Simulation summary

We ran hybrid DFT (HSE06) on gold gallium oxide (AuGaO₂) (space group P6₃/mmc, no. 194) and found that its calculated band gap is 1.08 eV.

We ran HISS on hafnium tantalum palladium antimonide (Hf₃TaPd₂Sb₆) (space group Fmm2, no. 42) and found that its calculated band gap is 0.00 eV.

When In2PSb (space group I-42d) is calculated with hybrid DFT (HSE06), the calculated band gap is 0.70 eV.

We ran HSE12s on MgCaGe₂P₄ (space group I4̄, no. 82) and found that its calculated band gap is 1.61 eV.

When Y6WO12 (space group R-3) (+1.5% biaxial strain in the (11-20) plane) is calculated with DFT (r2SCAN), the calculated band gap is 3.52 eV.

When ZrPdNiSi2 (space group I-4m2) is calculated with hybrid DFT (HSE06), the calculated band gap is 0.00 eV.

When ordered Hg₀.₃₇₅Zn₀.₆₂₅S₀.₆₂₅Se₀.₃₇₅ (space group P3m1, no. 156) (biaxially strained by -1.2% in the (0001) plane) is calculated with SCAN0, the calculated band gap is 1.38 eV.

We ran HSE06@PBE on GaAl2P3 (space group P3m1) (+3% uniaxial strain along [0001], other dimensions held) and found that its calculated band gap is 2.19 eV.

When AgAlO₂ (silver aluminum oxide) (space group Pna2₁, no. 33) (+4.5% strain along the [001] axis, no transverse cell relaxation) is calculated with hybrid DFT (HSE06), the calculated band gap is 2.35 eV. When unstrained AgAlO2 (Pna21) is measured, the band gap is 2.83 eV.

When ordered In₁.₅Ga₀.₅S₁.₅Se₁.₅ (space group R3, no. 146) (biaxially strained by -1% in the (0001) plane) is calculated with hybrid DFT (HSE06), the calculated band gap is 0.39 eV.

When Zn2HgTe3 (space group I212121) is calculated with HISS, the calculated band gap is 0.78 eV.

When the Cu-Sn compound Cu₄Sn (space group I4/m, no. 87) (biaxially strained by -1.6% in the (001) plane) is calculated with hybrid DFT (HSE06), the calculated band gap is 0.00 eV.

When BVO4 (space group I41/amd) is calculated with hybrid DFT (HSE06), the calculated band gap is 2.38 eV.

We ran DFT (LDA) on the Ti-Mn-Rh-Sn compound TiMnRhSn (space group F4̄3m, no. 216) and found that its calculated band gap is 0.00 eV.

We ran hybrid DFT (HSE06) on ordered Mg₀.₅Zn₁.₅YSi₂ (space group Fmmm, no. 69) and found that its calculated band gap is 0.00 eV.

We ran hybrid DFT (HSE06) on ZnTlAlSeTe₃ (space group P1, no. 1) and found that its calculated band gap is 1.06 eV.

We ran hybrid DFT (HSE06) on ordered Mg₀.₅Zn₀.₅Pt₃ (space group Fm3̄m, no. 225) and found that its calculated band gap is 0.00 eV.

We ran GW (G0W0 from PBE) on cubic caesium cadmium chloride (space group Pm3̄m, no. 221) and found that its calculated band gap is 3.53 eV. When CsCdCl3 (P63/mmc) is measured, the optical gap is 4.75 eV (optical absorption).

When ordered Mg₀.₇₅Cd₀.₂₅O (space group P3m1, no. 156) is calculated with DFT (r2SCAN), the calculated band gap is 1.62 eV.

We ran DFT (LDA) on rubidium thallium niobium selenide (RbTl₂NbSe₄) (space group I4̄2m, no. 121) and found that its calculated band gap is 2.01 eV.

We ran hybrid DFT (HSE06) on Be₂Cd₃SSe₄ (space group Imm2, no. 44) and found that its calculated band gap is 2.32 eV.

We ran rVV10 on GaI₂ (gallium(II) iodide) (space group C2/m, no. 12) and found that its calculated band gap is 1.02 eV.

We ran DFT (LDA) on Ti₄AuAsC₂ (space group P6̄m2, no. 187) and found that its calculated band gap is 0.00 eV.

When strontium niobium oxide (SrNbO₃) (space group P4/mbm, no. 127) is calculated with HISS, the calculated band gap is 0.00 eV.